Computed values

formula	symmetry	system	method	remark	result	expt.
ordered Al0.75Ga0.25N	Pm-3m	-	HSEsol	-	computed maximum bandgap in the neighbourhood of the Fermi energy 3.200 eV; computed electronic gap between occupied and empty levels 3.200 eV	Al0.75Ga0.25N (alloy, wurtzite, P63mc): band gap 5.25 eV (film, 300 K, deep-UV photoluminescence)
In6TeSe3S2	-	sheet	HSE06@PBE	doubtful	ionization potential 6.6 eV	-
ZrSnTe	P4/nmm	(100) slab, 4.1 Å thick film	GGA-PBE	-	surface formation energy 0.6 J/m²	-
BiSbTe3	P2/m	2D sheet, 1L	PBE+D3	-	electron affinity χ 4.3 eV	-
GdCo2Ni3	Cmmm	-	PET-OMat-S (machine-learned potential)	not the ground state	transverse wave speed cT in a polycrystalline solid 2.620 km s⁻¹; θD from the mean sound velocity 363.6 K	-
Zr2Ag	I4/mmm	-	EAM (force field)	doubtful: it relaxed to a cell whose proportions differ from the given one's by over 8%	volume per atom 21 A^3/atom	volume 21.08 Å³/atom (diffraction)
SiGe3O8	C2	-	GGA-PBE	-	volume per atom 16 A^3/atom	-
B2 CoTi	-	(110) slab, 10.5 Å thick film	GGA-PBE	-	electronic density of states near the Fermi level (within about 0.2 eV) 0.844 states/eV per atom; spin polarization around the Fermi energy 27.41 %; max. atomic spin moment ms 0.788 μ_B	-
AuBr	P4_2/ncm	2D sheet, number of layers: 2	PBEsol+D3(BJ)	-	ionization potential 5.3 eV	-
TiSiO4	Cmmm	(100) slab, 6.3 Å thick film	GGA-PBEsol	-	surface formation energy 0.7 J/m²	-
AlInO3	P63/mmc	(10-10) surface, 8.5 Å film	MACE-MPA-0 (machine-learned potential)	-	surface formation energy 0.9 J/m²	-
ordered Ta0.25Nb0.75C	R-3m	(11-20) slab, 7.9 Å thick film	GGA-PBEsol	-	electronic density of states near the Fermi level (within about 0.2 eV) 0.523 states/eV per atom	-